According to DFT-r2SCAN, Si<sub>8</sub>Ge<sub>3</sub>C<sub>3</sub>Sn<sub>2</sub> (P3m1) (uniaxial strain ε = +2% along [0001]) has a calculated E<sub>gap</sub> of 0.00 eV. According to DFT-PBEsol, InBN<sub>2</sub> (P3m1) has a length of lattice vector a of 3.034 Å, a c-axis lattice parameter of 5.181 Å, a ρ of 6.175 g/cm^3 and a mean nearest-neighbour (NN) spacing of 1.701 Å. According to DFT-PBEsol, vanadium disulfide (Pa-3) has a mean atomic volume of 15.8 Å3/atom. According to DFT-PBE, Al<sub>4</sub>P<sub>3</sub>As (R3m) ([1-100] axis strained by -3%, remaining dimensions unchanged) has a harmonic mean of the directional hole effective masses of 0.339 m₀, a strain energy per atom of 9.347 meV atom⁻¹ and an axial stress under uniaxial loading (tensile positive) of -4.636 GPa. At the DFT-PBEsol level, WMoBi2I2 (P-6m2) shows a calculated E<sub>gap</sub> of 0.00 eV. According to r²SCAN+D3(BJ)-ATM, beta-indium monoselenide has a bulk modulus B of 26 GPa. In experiments on InSe (phase not stated), the bulk modulus is 24 GPa. At the GFN1-xTB (tight binding) level, MoRu<sub>11</sub> (R32) (uniaxial strain ε = -0.5% along [1-100]) shows a mean atomic volume of 14.5 Å3/atom. According to MACE-MPA-0 (machine-learned potential), Nb<sub>2</sub>RuPt (P4/mmm) has a formation enthalpy of -0.37 eV/atom. At the EAM (force field) level, Co<sub>2</sub>PdPtNi<sub>2</sub> (P3m1) shows a mean atomic volume of 12.4 Å3/atom. According to SevenNet-l3i5 (machine-learned potential), Tl3RuF6 (Fm-3m, cubic) has a mean atomic volume of 20.4 Å3/atom. At the DFT-r2SCAN level, CaBe<sub>2</sub>Ge<sub>2</sub> (P4/nmm) shows a formation enthalpy of -0.31 eV/atom. According to LDA+U, a 2D sheet of NiClI (+1% in-plane biaxial strain) has a maximum site-projected spin moment of 1.488 Bohr magnetons. According to PBE+D3, Te<sub>4</sub>Se<sub>5</sub> (P1) (ordered, space group P1, 22% unlike pairs) (remark: doubtful: it includes the strain energy of another functional's geometry) has a formation enthalpy of 0.04 eV/atom. According to PET-MAD-S 1.6 (machine-learned potential), NaCuS (P4/nmm) ((001) biaxial strain, ε<sub>∥</sub> = +3%, ε<sub>⊥</sub> = 0) has a strain energy per atom of 10.67 meV atom⁻¹ and a mean in-plane stress (negative in compression) of 3.148 GPa. At the DFT-PBE level, MoSeTe (P-6m2) (remark: doubtful: it includes the strain energy of another functional's geometry) shows a formation enthalpy of -0.43 eV/atom. At the DFT-PBEsol level, CSi2 (Imma) shows a mean atomic volume of 12.1 Å3/atom. According to GW (G0W0 from PBE), La<sub>2</sub>BiF<sub>2</sub>Cl (P4mm) has a calculated smallest direct gap of 0.442 eV. At the WC level, Zn2GaAl3O8 (R-3m) (remark: doubtful: it includes the strain energy of another functional's geometry) shows a formation enthalpy of -2.47 eV/atom. According to DFT-PBEsol, TaOTe (Pmn2<sub>1</sub>) has a length of lattice vector a of 3.547 Å, a unit-cell edge length b of 5.336 Å, a c-axis lattice parameter of 5.592 Å, a ρ of 10.18 g/cm^3 and a mean nearest-neighbour (NN) spacing of 2.292 Å. At the MACE-MPA-0 (machine-learned potential) level, CdZn<sub>5</sub>S<sub>6</sub> (R3m) (uniaxial strain ε = -1% along [0001]) shows a strain energy per atom of 0.716 meV atom⁻¹ and an axial stress under uniaxial loading (tensile positive) of -1.083 GPa. At the SevenNet-0 (machine-learned potential) level, lead hafnate (P4mm) shows a formation enthalpy of -2.61 eV/atom. According to DFT-r2SCAN, GeSi<sub>5</sub> (I-4m2) (-0.75% isotropic strain within the (001) plane) has a strain energy per atom of 1.317 meV atom⁻¹ and a mean in-plane stress (negative in compression) of -1.379 GPa. According to DFT-r2SCAN, SrAl<sub>2</sub>SnO<sub>6</sub> (I-42m) (under 2 GPa pressure) has an effective mass of electrons of 0.38 m₀. At the DFT-r2SCAN level, Pb2HfTiO6 (I4mm) (at 7.5 GPa) shows a ΔV/V of -4.864 %. According to DFT-PBE, wurtzite indium phosphide (P6<sub>3</sub>mc) has a calculated E<sub>gap</sub> of 0.50 eV. As measured, InP (P63mc) has a band gap of 1.42 eV (nanostructure, 300 K, photoluminescence). According to DFT-PBE, Sr<sub>3</sub>SSe<sub>2</sub> (P-6m2) has a bulk modulus B of 43 GPa. At the SevenNet-0 (machine-learned potential) level, a sheet of CoCl2 (+4% uniaxial strain along a shortest lattice vector, other dimensions held) shows a strain energy per atom of 6.936 meV atom⁻¹ and a 2D uniaxial stress σ (positive in tension) of 1.509 N/m. According to DFT-PBEsol, NaLiTaNbSe6 (R3) has an effective mass of electrons of 0.43 m₀. At the DFT-PBEsol level, 10H-zinc sulfide (P6<sub>3</sub>mc) (uniaxial strain ε = +1.5% along [11-20]) shows a length of lattice vector a of 3.784 Å, a c-axis lattice parameter of 30.84 Å, a ρ of 4.189 g/cm^3, a mean nearest-neighbour (NN) spacing of 2.320 Å, a shortest bond length from S to its first coordination sphere of 2.319 Å and a d<sub>max</sub> from S to its first coordination shell of 2.328 Å. Measurements on unstrained ZnS (phase not stated) find a density of 4.09 g/cm³ (300 K). Measurements on unstrained ZnS (wurtzite 10H, P63mc) find a = 3.824, c = 31.2 Å. At the DFT-PBE level, Zr<sub>3</sub>TiN<sub>4</sub> (P4/mmm) shows a length of lattice vector a of 3.204 Å, a c-axis lattice parameter of 9.033 Å, a ρ of 6.761 g/cm^3, a mean nearest-neighbour (NN) spacing of 2.207 Å, a shortest bond length from N to its first coordination sphere of 2.183 Å and a d<sub>max</sub> from N to its first coordination shell of 2.334 Å. At the DFT-PBE level, a sheet of PtS2 shows an IP of 6.36 eV. According to DFT-PBE, Ba<sub>3</sub>Ti<sub>2</sub>SnO<sub>9</sub> (Cmmm) (under 5 GPa pressure) (remark: doubtful) has an effective mass of electrons of 1.52 m₀.